{"formula": "Al3CuLa (100)", "sg": "I4mm, #107", "case": "6.4 Å thick", "xc": "GGA-PBEsol", "avg. NN distance r_NN [angstrom]": 2.590, "slab thickness between the outermost nuclei [angstrom]": 4.461, "min. internuclear distance [angstrom]": 2.322}
{"formula": "SbSe3", "sg": "P4/mmm, #123", "xc": "PET-OMAD-S (machine-learned potential)", "cell volume per atom [Å^3/atom]": 23.5}
{"formula": "dicobalt silicide (Co2Si)", "sg": "Pnma, #62", "case": "substitutional Fe impurity at the Co site (Fe_Co) (site 1 of 2), 1 of 16 replaced", "xc": "r²SCAN", "a [angstrom]": 4.864, "b-axis length [angstrom]": 3.699, "c [angstrom]": 7.004, "average distance from the dopant site to its 13 nearest neighbors [angstrom]": 2.524, "ΔV/V (per-atom volumes) [%]": 0.625}
{"formula": "SnSi3", "sg": "P-6m2", "case": "neutral Sn vacancy, 32-atom cell", "xc": "PW91", "density of states within about 0.4 eV of the Fermi energy [states/eV per atom]": 0.163}
{"formula": "MoRe3O12", "sg": "P4/mmm, #123", "xc": "GGA-PBEsol", "density of states within about 0.4 eV of the Fermi energy [states/eV per atom]": 0.211}
{"formula": "BeCo", "sg": "Pm-3m", "case": "(110) surface, 7.3 Å film", "xc": "GGA-PBE", "surface energy [J m⁻²]": 2.71}
{"formula": "GaIn2Sc3N6", "sg": "C2/m, #12", "xc": "GGA-PBEsol", "remark": "doubtful", "electron effective mass m* [m₀]": 0.63}
{"formula": "Föppl-structure lithium peroxide", "xc": "HSE06@PBE", "computed energy band gap [eV]": 4.22, "expt.": "optical gap 3.0 eV (powder, 295 K, UV/Vis diffuse reflectance)"}